Calculated properties

Ga2TeSe, neutral Se-on-Te antisite in a sheet, 36-atom cell by DFT (LDA) (remark: doubtful) → ionization energy 5.80 eV
Zr3VO8 (space group Immm, No. 71), (001) face, film thickness 10.2 Å by DFT-PBE → net magnetic moment μ 0.08 μB/atom
PbI2 (space group P42/mnm), (001) surface, 4.7 Å film by DFT (LDA) (remark: doubtful: it includes the strain energy of another functional's geometry) → surface energy σ 0.20 J m-2
In3Ga5Sb8 (space group Pm, No. 6), V(Sb) (q = 0) (site 6 of 8), 32-atom supercell by hybrid DFT (HSE06) → maximum local spin moment 0.079 μB
SnSb, slab cut parallel to the (100) plane, about 9 Å thick, with aluminum in place of the outermost tin by DFT-PBE → WF 4.42 eV
zinc-blende GeC (space group F-43m, No. 216) by DFT-PBE → polycrystalline shear modulus in the Voigt-Reuss-Hill approximation 146.1 GPa, E_VRH 343.7 GPa, stiffness matrix element C11 314.5 GPa, stiffness matrix element C12 108.1 GPa, stiffness matrix element C44 184.4 GPa, Poisson's ratio from the Hill-averaged bulk and shear moduli 0.176
epsilon-Hf3N2, C(i) (q = 0), supercell size: 35 atoms, chemical potential limit: N-rich by SevenNet-0 (machine-learned potential) → E_f -1.71 eV
HfTi2C3 (space group Immm, No. 71) by SCAN → DOS within ~0.4 eV of EF 0.139 states/eV per atom
In3PAsSb (space group Cm, No. 8) by DFT-PBEsol → V/N 29.0 Å³/atom
Cd2ZnSeTe2 (space group Imm2, No. 44), (010) face, film thickness 8.8 Å by DFT (r2SCAN) → avg. NN distance rNN 2.635 Å, slab thickness between the outermost nuclei 7.343 Å, shortest interatomic distance 2.484 Å
CaPb3I8 (space group P-3m1, No. 164) by PBE+D3(BJ) → average electron effective mass 0.43 m_e
ZnO, (10-10) face, film thickness 11.2 Å by DFT-PBEsol → ionization energy 5.82 eV [experimental value: ionisation energy 7.82 eV ((10-10) face)]
Na2Li4MnCl8 (space group I4/mmm) by DFT-PBE (remark: doubtful) → reciprocal of the direction-averaged inverse hole effective mass 2.961 m_e
SnO2 (space group P3_121, No. 152), (0001) face, film thickness 6.3 Å by HSE06+D3(BJ) → calculated minimum direct energy gap 3.002 eV [experimental value: SnO2 (P42/mnm): band gap 3.5 eV (n-type electrode)]
BN (space group P-6m2), sheet, 2 layers by rev-vdW-DF2 → avg. NN distance rNN 1.450 Å, vertical distance between the top and bottom atoms 3.300 Å, average spacing between neighboring layers 3.299 Å
HfZr3O8 (space group C2/m, No. 12) by DFT-PBE → ΔHf -3.42 eV per atom